DFT results

At the r2SCAN level, D022 hafnium trialuminide [I4/mmm, No. 139] shows a resistivity at 300 K of a square wire 8 nm wide in r2SCAN of 27.4 μΩ cm. According to PBEsol, LaOs4Sb12 [Im-3, No. 204] has a mean linear thermal expansion at 300 K in the full quasi-harmonic approximation by PBEsol of 8.6 10⁻⁶/K and a share of the other modes' expansion at 300 K that stiffening modes cancel, by PBEsol of 0.0 %. At the r2SCAN level, tantalum pentoxide (Ta2O5) [I41/amd, No. 141] shows a net magnetic moment of 0.0 μB per atom. At the r2SCAN level, BaPo2 [P42/mnm] shows a net magnetic moment of 0.0 μB per atom. According to r2SCAN, Rh2H [P-4m2, No. 115] has a volume of 11 Å³ per atom. In experiments on MgGeO3 (Pbca), the optical gap is 5.68 eV (polycrystal, 295 K, diffuse reflectance). According to HSE06, ilmenite-type magnesium metagermanate [R-3, No. 148] has a calculated band gap of 6.0 eV. At the r2SCAN level, vacancy-ordered double perovskite cesium tin(IV) iodide shows a density of 4.59 g/cm³, an energy above competing phases of -43 meV/atom and a cohesive energy of 2.43 eV/atom. At the r2SCAN level, K3TlO2 [Imm2, No. 44] shows a formation energy of -1.2 eV per atom. According to r²SCAN+rVV10, RbY2CuS4 [Cmcm, No. 63] has a density-of-states mass of the electrons of 0.90 mₑ, an electron mass in the lightest direction of 0.33 mₑ, an electron mass in the heaviest direction of 2.30 mₑ, an electrons' distance to the next band at their edge of 0.19 eV, a density-of-states mass of the holes of 1.28 mₑ and a hole mass in the lightest direction of 0.46 mₑ. According to r2SCAN, LiLuCo2B8 [Amm2, No. 38] has a volume of 9 Å³ per atom. At the r²SCAN, from the optical spectrum level, YRu3B2 [P6/mmm, No. 191] shows a plasma energy of the free electrons of 4.52 eV. At the r2SCAN level, defect chalcopyrite mercury thiogallate [I-4, No. 82] shows an electronic permittivity of 6.13.